Calculated properties

We ran LDA on TaNbMo₂S₈ in Pm, monoclinic (2/2 SL) (remark: doubtful: it includes the strain energy of another functional's geometry) and found that its ΔE_f is -1.2 eV per atom. When Zr2HfTaGe4 in Pmmm (2 + 2 superlattice) is calculated with PET-MAD-S 1.6 (machine-learned potential), the ΔE_f is -0.4 eV per atom. We ran PET-OMat-S (machine-learned potential) on HfGeSi₄C₆ in P3m1, trigonal (2/2 SL) and found that its ΔE_f is 0.0 eV per atom. When NbMoCr₂Al₂C₂ in P3m1, trigonal (2/2 SL) is calculated with PBE (remark: doubtful: it includes the strain energy of another functional's geometry), the ΔE_f is -0.2 eV per atom. When LiInAu₂B₄C₄ in P-3m1, trigonal (1/1 SL) is calculated with rVV10, the ΔE_f is 0.2 eV per atom. We ran LDA on Ag₃Au₃InSn in P3m1, trigonal (2/2 SL) (remark: doubtful: it includes the strain energy of another functional's geometry) and found that its ΔE_f is -0.1 eV per atom. When PdNiSi2 in Pmn21 is calculated with PBE, the ΔE_f is -0.5 eV per atom. We ran PBEsol on In2AlAs2Sb in P3m1 and found that its ΔE_f is -0.2 eV per atom. When GaAlSbAs in Pm (1 + 1 superlattice) is calculated with PBE, the ΔE_f is -0.3 eV per atom. We ran r2SCAN on In2Ga2Sb3P in Cmm2 (1 + 1 superlattice) and found that its ΔE_f is -0.2 eV per atom. When Zn2STe in P3m1 is calculated with PBE, the ΔE_f is -0.6 eV per atom. We ran PBE on LaPd₂Ga₂ in P4/nmm, tetragonal and found that its ΔE_f is -0.8 eV per atom. We ran PET-OMat-S (machine-learned potential) on ZrTiSiGe in Pm (1 + 1 superlattice) and found that its ΔE_f is -0.8 eV per atom. When Ta₂MoWN₄ in P-6m2, hexagonal (1/1 SL) is calculated with LDA (remark: doubtful: it includes the strain energy of another functional's geometry), the ΔE_f is -1.1 eV per atom. We ran revPBE+D3(BJ) on MgCdO₂ in Cm, monoclinic (remark: doubtful: it includes the strain energy of another functional's geometry) and found that its ΔE_f is -1.8 eV per atom. When GeSe2 in P-3m1 is calculated with PBE+D3(BJ), the ΔE_f is -0.2 eV per atom. Experiment gives GeSe2 (P21/c) a formation enthalpy of -102 kJ/mol (by combustion calorimetry in fluorine). When LaAg₂ in P6/mmm, hexagonal is calculated with r2SCAN+D3(BJ), the ΔE_f is -0.3 eV per atom. We ran MACE-MPA-0 (machine-learned potential) on InAlGaN2Sb in Cm (2 + 2 superlattice) and found that its ΔE_f is -0.3 eV per atom. When MgInNb6 in Pm-3 (1 + 1 superlattice) is calculated with PBE (remark: doubtful: it includes the strain energy of another functional's geometry), the ΔE_f is 0.2 eV per atom. We ran LDA on Zn₂PBr in P3m1, trigonal and found that its ΔE_f is -0.4 eV per atom. We ran PBEsol on TiAl3-type NbGa₃ (remark: doubtful: it includes the strain energy of another functional's geometry) and found that its ΔE_f is -0.4 eV per atom. When PtNiGe2 in Pmc21 is calculated with PBEsol (remark: doubtful: it includes the strain energy of another functional's geometry), the ΔE_f is -0.4 eV per atom. When FeCoNi in Pmc2₁, orthorhombic (2/2 SL) is calculated with PBE, the ΔE_f is 0.0 eV per atom. We ran SevenNet-0 (machine-learned potential) on CoNiAsP in P3m1 (3 + 3 superlattice) and found that its ΔE_f is -0.4 eV per atom.